DFT results

Within DFT (PBE), a 2D sheet of SSe3SnV (+0.8% biaxial strain in its plane) is found to have a near-Fermi-level density of states (DOS, window half-width ≈ 0.2 eV) of 0.413 states/eV per atom, a spin polarization near EF of 54.33 % and a maximum local spin moment of 1.133 μB.

Within DFT (PBE), 6H-CSi (remark: doubtful: it includes the strain energy of another functional's geometry) is found to have a ΔE relative to R3m of -0.26 meV atom⁻¹.

A 2D sheet of Se4SnZr (+2.4% biaxial strain in its plane) was studied in DFT (PBEsol), where its E_vac − EF equals 5.98 eV.

Within PBE0, ordered MgSn0.5Si0.5O3 (R3, rhombohedral) (-1.5% biaxial strain in the (0001) plane) is found to have a theoretical direct band gap of 6.116 eV.

ScAgBr4 (P2/m) (-0.8% uniaxial strain along [001]) was studied in PBE+D3(BJ), where its hole eff. mass (directional harmonic avg.) equals 1.008 m₀, its strain-induced change in total energy equals 0.178 meV atom⁻¹ and its uniaxial stress (+ tensile, − compressive) equals -0.212 GPa.

ordered Ga0.5Al0.5As0.5Sb0.5 (R3m, rhombohedral) (-1.5% biaxial strain in the (0001) plane) was studied in DFT (PBEsol), where its strain-induced change in total energy equals 5.229 meV atom⁻¹ and its average of the two in-plane principal stresses (tension taken as positive) equals -2.158 GPa.

Within PET-OMat-S (machine-learned potential), B2Mo (P63/mmc, hexagonal) is found to have a cell volume per atom of 9.2 Å³ per atom. When B2Mo (P6/mmm) is measured, the volume is 8.36 Å³/atom (diffraction).

Within RPBE, R8 Si (at 7.5 GPa) is found to have a cell volume per atom of 17.1 Å³ per atom. In experiments on Si (Fd-3m) at ambient pressure, the volume is 20.02 Å³/atom (300 K, diffraction).

B6C6CeLu (R3m, rhombohedral) was studied in DFT (PBEsol), where its formation energy per atom equals -0.06 eV per atom.

HfNbN2 (C2/m) was studied in PET-MAD-S 1.6 (machine-learned potential), where its formation energy per atom equals -1.59 eV per atom.

Within revPBE, BaHf2O6Pb (P4/mmm, tetragonal) (at 5 GPa) is found to have a cell volume per atom of 14.5 Å³ per atom.

Al2C2Cr3Ti (P3m1, trigonal) (+1.12% shear strain between [1-100] and [11-20]) was studied in DFT (PBE), where its near-Fermi-level density of states (DOS, window half-width ≈ 0.2 eV) equals 0.607 states/eV per atom.